We ran BEEF-vdW on DyVO4 (I41/amd) and found that its volume is 14 Å³/atom. As measured, DyVO4 (I41/amd) has a volume of 13.34 Å³/atom (diffraction). When Ba3Sr2Ti5O15 (C2/m) is calculated with r2SCAN+D4, the volume is 12 Å³/atom. When A15 AuZr$_3$ is calculated with BEEF-vdW, the volume is 21 Å³/atom. In experiments on it, the volume is 20.64 Å³/atom (diffraction). We ran revPBE+D3 on C14 HfAl2 (P63/mmc) and found that its volume is 17 Å³/atom. We ran r²SCAN on Ta$_2$Ba$_3$Se$_9$ (P2$_1$/c) and found that its volume is 29 Å³/atom. Experiment gives it a volume of 28.37 Å³/atom (273 K, diffraction). When marcasite RuP$_2$ is calculated with rev-vdW-DF2, the volume is 15 Å³/atom. In the lab, it shows a volume of 14.42 Å³/atom (diffraction). We ran GGA-PBEsol on monazite-type SrSeO$_4$ and found that its volume is 15 Å³/atom. As measured, it has a volume of 14.52 Å³/atom (diffraction). When δ′-Al$_3$Li is calculated with MS2, the volume is 16 Å³/atom. We ran PBE0 on hexagonal MnLuO$_3$ (P6$_3$cm) and found that its volume is 12 Å³/atom. As measured, it has a volume of 11.96 Å³/atom (293 K, diffraction). We ran revPBE on RbSb (P2$_1$2$_1$2$_1$) and found that its volume is 48 Å³/atom. In experiments on RbSb (P212121), the volume is 42.17 Å³/atom (diffraction). When vacancy-ordered double perovskite Rb$_2$TeBr$_6$ (Fm-3m) is calculated with r2SCAN0, the volume is 35 Å³/atom. When AlNaGe (P4/nmm) is calculated with GGA-PBE, the volume is 22 Å³/atom. Experiment gives it a volume of 21.46 Å³/atom (diffraction). When CuSCN (Pbca) is calculated with r2SCANh, the volume is 16 Å³/atom. In experiments on it, the volume is 16.53 Å³/atom (diffraction). When Pd3P2S8 (P-3m1) is calculated with r²SCAN, the volume is 24 Å³/atom. As measured, it has a volume of 22.54 Å³/atom (diffraction). When Cu$_2$Sc (I4/mmm) is calculated with vdW-DF-cx, the volume is 15 Å³/atom. We ran r2SCAN+U+rVV10 on VOCl (Pmmn) and found that its volume is 16 Å³/atom. Experiment gives VOCl (Pmmn) a volume of 16.44 Å³/atom (diffraction). When CdK$_3$B$_5$O$_{10}$ (P2$_1$/c) is calculated with r2SCAN+rVV10 (remark: it relaxed far from the starting structure), the volume is 13 Å³/atom. Experiment gives it a volume of 13.75 Å³/atom (296 K, diffraction). We ran revPBE+D3 on Fe$_2$GeO$_4$ (Fd-3m) (remark: D3 may have made this false) and found that its volume is 11 Å³/atom. In experiments on it, the volume is 10.63 Å³/atom (diffraction). We ran PBE0 on antifluorite Li$_2$Te and found that its volume is 23 Å³/atom. When Li2Te (Fm-3m) is measured, the volume is 22.93 Å³/atom (diffraction). We ran AM05 on YbPO4 (I41/amd) and found that its volume is 12 Å³/atom. Measurements on it find a volume of 11.52 Å³/atom (diffraction). We ran AM05 on chalcopyrite AlCuTe$_2$ and found that its volume is 27 Å³/atom. We ran BLYP on IrSe$_2$ (Pnma) and found that its volume is 22 Å³/atom. Experiment gives IrSe2 (Pnma) a volume of 19.35 Å³/atom (diffraction). We ran r2SCAN0 on Ga$_3$Sc$_5$ (P6$_3$/mcm) and found that its volume is 21 Å³/atom. When LiNbO3-type TaLiO$_3$ is calculated with vdW-DF-cx, the volume is 11 Å³/atom. In experiments on it, the volume is 10.57 Å³/atom (293 K, diffraction).